Simulation summary

Compound	Space group	Case	Method	Remark	Result	experimental value
GaAl2P3	Immm	-	SG4	-	theoretical E_gap 0.00 eV	-
BaAuGe3	I4mm	-	r2SCAN+SOC	doubtful: it includes the strain energy of another functional's geometry	heat of formation -0.49 eV/atom	-
Hf2ZrTi3N6	C2/m	-1.6% uniaxial strain along [100]	PET-MAD-S 1.6 (machine-learned potential)	without LO-TO splitting	highest phonon wavenumber at q = 0 (without LO–TO splitting) 556 1/cm	-
Cs2KRbAu4Se4	Imm2	+2% uniaxial strain along [100], other dimensions held	TASK	-	theoretical minimum vertical band gap 3.358 eV	-
CdHg2S2Se	C2	-	r2SCAN meta-GGA	-	CBM effective mass 0.45 m₀	-
SO2	P21	-	HSE06+D3	without LO-TO splitting	highest phonon wavenumber at q = 0 (without LO–TO splitting) 1354 1/cm	SO2 (Aea2): highest zone-centre phonon = 1322 cm⁻¹ (infrared absorption)
InB3N3As	R3m	-	PET-OMAD-S (machine-learned potential)	-	average volume per atom 10.0 Å³/atom	-
Ni2Ge	P63/mmc	-	DFT (PBEsol)	-	heat of formation -0.33 eV/atom	Ni2Ge (Pnma): formation enthalpy = -110.1 kJ/mol
Ag2RuBr6	Fm-3m	-	DFT (PBEsol)	not the ground state	wavenumber of the lowest-lying optical phonon at the Brillouin zone centre (negative if imaginary) -97.70 1/cm	-
SnSi4	C2/m	-	r2SCAN meta-GGA	-	average nearest-neighbor distance at the 4-coordinate Sn site 2.576 Å	-
NaRb2TlCl6	R-3	-	SG4	-	CBM effective mass 0.59 m₀	-
AlRh2NiC	P4/mmm	-	HSE06 hybrid DFT	without LO-TO splitting	highest phonon wavenumber at q = 0 (without LO–TO splitting) 513 1/cm	-